Calculations on tetragonal Mg-Au-Zn compound MgAuZn2 [I-4m2] with r2SCAN meta-GGA yield a volume per atom of 16 Å³ per atom.
With AM05, we obtain for trigonal Ca-Pd-Ag-Zn compound CaPd2AgZn2 [P-3m1] a volume per atom of 18 Å³ per atom.
Calculations on cubic Ra2LaOsO6 (radium lanthanum osmium oxide) [Fm-3m] with HSE06 hybrid DFT (remark: not the ground state) yield a volume per atom of 16 Å³ per atom.
With GGA-PBEsol, we obtain for MgAgInSn [Cm] a volume per atom of 24 Å³ per atom.
Calculations on cubic V-Co compound VCo [Pm-3m] with MS-B86bl yield a volume per atom of 12 Å³ per atom.
Calculations on TiAuGa2 [P4/mmm] with HSE06 hybrid DFT yield a volume per atom of 16 Å³ per atom.
Calculations on tetragonal ZrAlSe (zirconium aluminum selenide) [P4/nmm] with GGA-PBEsol yield a volume per atom of 19 Å³ per atom.
With r2SCAN meta-GGA, we obtain for tetragonal Ba2IrZnN (barium iridium zinc nitride) [P4/mmm] (-2% uniaxial strain along [110]) a volume per atom of 25 Å³ per atom.
Calculations on pyrite-type GeN2 (at 15 GPa) with SevenNet-l3i5 (machine-learned potential) yield a volume per atom of 8 Å³ per atom.
Calculations on trigonal Ni-Au-In compound NiAuIn2 [P-3m1] with PET-OMat-S (machine-learned potential) yield a volume per atom of 20 Å³ per atom.
With r2SCAN+D3(BJ)+SOC, we obtain for tetragonal ZrScSb (zirconium scandium antimonide) [P4/nmm] a volume per atom of 22 Å³ per atom.
Calculations on cubic CsRbNaAlH6 [F-43m] (+1% biaxial strain in the (001) plane) with PET-MAD-S 1.6 (machine-learned potential) yield a volume per atom of 15 Å³ per atom.
With GGA-PBEsol, we obtain for Li3VS3Se [R3m] a volume per atom of 26 Å³ per atom.
With GGA-PBEsol, we obtain for PbSnS2 [P4/nmm] a volume per atom of 25 Å³ per atom.
Calculations on In4PAsSb2 [R3m] (at 2 GPa) with GAM yield a volume per atom of 32 Å³ per atom.
Calculations on orthorhombic Ag-Cu-Al compound AgCuAl2 [Cmme] with GGA-PBEsol yield a volume per atom of 15 Å³ per atom.
With GGA-PBEsol, we obtain for tetragonal Ta-Cu-Al compound TaCu2Al3 [P4mm] a volume per atom of 14 Å³ per atom.
With HSE06 hybrid DFT, we obtain for tetragonal Cu-Pt-Ni-Al compound Cu2PtNiAl2 [P4mm] a volume per atom of 13 Å³ per atom.
With GGA-PBEsol, we obtain for CaMgTi4O8 [Amm2] a volume per atom of 10 Å³ per atom.
Calculations on orthorhombic Sc3IrGa2AlGe2 [Amm2] with GGA-PBEsol yield a volume per atom of 17 Å³ per atom.
With GGA-PBEsol, we obtain for orthorhombic ScCuHfS4 (scandium copper hafnium sulfide) [Imma] a volume per atom of 19 Å³ per atom.
With r2SCAN+SOC, we obtain for cubic Mg-Zr-Cu-Ag compound MgZrCuAg [F-43m] a volume per atom of 18 Å³ per atom.
With GGA-PBEsol, we obtain for monoclinic Fe-Ga compound Fe5Ga [C2/m] (+0.8% uniaxial strain along [010]) a volume per atom of 11 Å³ per atom.
Calculations on orthorhombic Sc2HfO (scandium hafnium oxide) [Cmmm] with HSE06 hybrid DFT yield a volume per atom of 17 Å³ per atom.
With DFT-LDA, we obtain for tetragonal YMgPt2Sb2 (yttrium magnesium platinum antimonide) [P-4m2] a volume per atom of 22 Å³ per atom.
With rev-vdW-DF2, we obtain for antiperovskite Ca3SnO (+1.5% biaxial strain in the (111) plane) a volume per atom of 23 Å³ per atom. When unstrained Ca3SnO (Pm-3m) is measured, the volume is 22.59 Å³/atom (diffraction).
With GGA-PBEsol, we obtain for monoclinic CaZn2H3O3F3 [Cm] a volume per atom of 11 Å³ per atom.
With GGA-PBEsol, we obtain for orthorhombic Mg-Ta-Pt compound MgTaPt6 [Cmmm] a volume per atom of 15 Å³ per atom.
With MACE-MPA-0 (machine-learned potential), we obtain for fluorite-type nickel disilicide (+2.25% biaxial strain in the (110) plane) a volume per atom of 14 Å³ per atom. Experimentally, unstrained NiSi2 (Fm-3m) has a volume of 13.17 Å³/atom (diffraction).
With rVV10, we obtain for Zr2SSeTe2 [P3m1] a volume per atom of 28 Å³ per atom.
With r2SCAN meta-GGA, we obtain for orthorhombic Y2Ga3N5 (yttrium gallium nitride) [Imm2] a volume per atom of 13 Å³ per atom.
Calculations on LaYRhNi [Amm2] with PET-OMat-S (machine-learned potential) yield a volume per atom of 22 Å³ per atom.